{"compound": "W3Fe2SiC3", "space_group": "Amm2", "method": "DFT-r2SCAN", "ΔH_f [eV/atom]": -0.04}
{"compound": "triclinic Li4H7N3", "space_group": "P1, #1", "method": "DFT-HSE06", "ΔH_f [eV/atom]": -0.51}
{"compound": "tetragonal MnBaO2", "space_group": "P41212, #92", "method": "DFT-r2SCAN", "ΔH_f [eV/atom]": -2.30}
{"compound": "trigonal Au3RbS2", "space_group": "P-3m1, #164", "method": "r2SCAN+rVV10", "ΔH_f [eV/atom]": -0.47}
{"compound": "orthorhombic Bi3CeO4Br4", "space_group": "Pmm2, #25", "method": "r2SCAN+rVV10", "ΔH_f [eV/atom]": -1.77}
{"compound": "monoclinic VCrICl3", "space_group": "C2/c, #15", "method": "r2SCAN+U+rVV10", "ΔH_f [eV/atom]": -1.21}
{"compound": "tetragonal Rb2SiBrF5", "space_group": "I4mm, #107", "method": "r2SCAN+rVV10", "ΔH_f [eV/atom]": -3.08}
{"compound": "tetragonal TcMnSr2O6", "space_group": "I4/m, #87", "method": "r2SCAN+U", "ΔH_f [eV/atom]": -2.52}
{"compound": "trigonal Sn2La4BrCl3", "space_group": "P3m1, #156", "method": "r2SCAN+rVV10", "ΔH_f [eV/atom]": -1.88}
{"compound": "hexagonal NiLaAs", "space_group": "P-6m2, #187", "method": "DFT-PBE", "ΔH_f [eV/atom]": -1.06}
{"compound": "rhombohedral ThHBr", "space_group": "R-3m, #166", "method": "r2SCAN+rVV10", "ΔH_f [eV/atom]": -1.09}
{"compound": "trigonal La2BrCl2", "space_group": "P-3m1, #164", "method": "HSEsol", "ΔH_f [eV/atom]": -1.98}
{"compound": "TaW3B2", "space_group": "Fmm2", "method": "DFT-r2SCAN", "ΔH_f [eV/atom]": -0.37}
{"compound": "tetragonal Rh3RuFe4", "space_group": "P4/mmm, #123", "method": "DFT-r2SCAN", "ΔH_f [eV/atom]": -0.17}
{"compound": "Cs2CdBr4", "space_group": "Pnma", "method": "r2SCAN+rVV10", "ΔH_f [eV/atom]": -1.64}
{"compound": "MoBrCl3", "space_group": "Immm", "method": "HSEsol", "ΔH_f [eV/atom]": -0.88}
{"compound": "rhombohedral V2MgH6", "space_group": "R-3m, #166", "method": "DFT-r2SCAN", "ΔH_f [eV/atom]": -0.24}
{"compound": "rhombohedral Co3Tl2O8", "space_group": "R-3m, #166", "method": "DFT-r2SCAN", "ΔH_f [eV/atom]": -1.06}
{"compound": "RhPb", "space_group": "P-62m", "method": "DFT-r2SCAN", "ΔH_f [eV/atom]": -0.16, "experiment": "RhPb (P6/mmm): formation enthalpy -33 kJ/mol (high-temperature direct synthesis calorimetry)"}
{"compound": "hexagonal Be2Ir3Sr", "space_group": "P6/mmm, #191", "method": "DFT-r2SCAN", "ΔH_f [eV/atom]": -0.43}
{"compound": "orthorhombic Rh3ScB", "space_group": "Pmm2, #25", "method": "DFT-r2SCAN", "ΔH_f [eV/atom]": -0.76}
{"compound": "trigonal PdSeS", "space_group": "P3m1, #156", "method": "r2SCAN+rVV10", "ΔH_f [eV/atom]": -0.28}
{"compound": "orthorhombic MnCuLiS2", "space_group": "Fdd2, #43", "method": "DFT-HSE06", "ΔH_f [eV/atom]": -0.99}
{"compound": "hexagonal TiTl2Ge3O9", "space_group": "P63/m, #176", "method": "r2SCANh", "ΔH_f [eV/atom]": -1.95}
{"compound": "trigonal TiSi3O8", "space_group": "P3221, #154", "method": "DFT-r2SCAN", "ΔH_f [eV/atom]": -3.05}
{"compound": "UCoIr5Zn", "space_group": "P4/mmm", "method": "DFT-PBE", "ΔH_f [eV/atom]": -0.26}
{"compound": "tetragonal Bi4Pt3Th3", "space_group": "I4mm, #107", "method": "DFT-r2SCAN", "ΔH_f [eV/atom]": -0.68}
{"compound": "Fe2Co2Si", "space_group": "R-3m", "method": "DFT-r2SCAN", "ΔH_f [eV/atom]": -0.29}
{"compound": "tetragonal PdRb3H5", "space_group": "P4/mbm, #127", "method": "DFT-r2SCAN", "ΔH_f [eV/atom]": -0.33}
{"compound": "orthorhombic IrTe2I", "space_group": "Iba2, #45", "method": "r2SCAN+rVV10", "ΔH_f [eV/atom]": -0.34}
{"compound": "KHgO", "space_group": "I4/mmm", "method": "r2SCAN+rVV10", "ΔH_f [eV/atom]": -0.96}
{"compound": "orthorhombic Au2BaSe2", "space_group": "Fmmm, #69", "method": "r2SCAN+rVV10", "ΔH_f [eV/atom]": -0.95}